DFT results

Compound; Symmetry; Case; Theory; Remark; Result; measured
Al4GaCu7; P-1; -; HISS; -; density of states within about 0.4 eV of the Fermi level 0.169 states/eV per atom; -
InAuCa; Pnma; -; HSE; doubtful: it includes the strain energy of another functional's geometry; energy of formation -0.69 eV per atom; -
NiPdP; P4/nmm; (100) facet, film 10.7 angstroms in thickness; r²SCAN; -; "mean distance to the nearest neighbour 2.248 Å; distance between the film's outermost nuclei 9.396 Å; shortest distance between two atoms 2.164 Å"; -
CoUAs2; P4/nmm; -; GGA-PBEsol; -; "lattice constant a 3.912 Å; lattice constant c 8.821 Å"; a = 3.962, c = 9.149 Å (diffraction)
ordered Cd0.8Zn0.2Te; I-4; neutral native Zn interstitial, 30 atoms per supercell, pure elements as reference; MACE-MPA-0 (machine-learned potential); -; defect formation energy 1.61 eV; -
FeNbGe; Pnma; (010) facet, film 5.7 angstroms in thickness; HSE; doubtful: it includes the strain energy of another functional's geometry; surface energy 2.66 J/m²; -
Ba4SiCl4; C2/m; (010) surface, 9.3 Å film; r2SCAN+D3(BJ)-ATM; -; ionization potential 2.33 eV; -
Ge3As2Sb; C2/m; -; PET-OMat-S+D3(BJ) (machine-learned potential); -; bulk modulus 38 GPa; -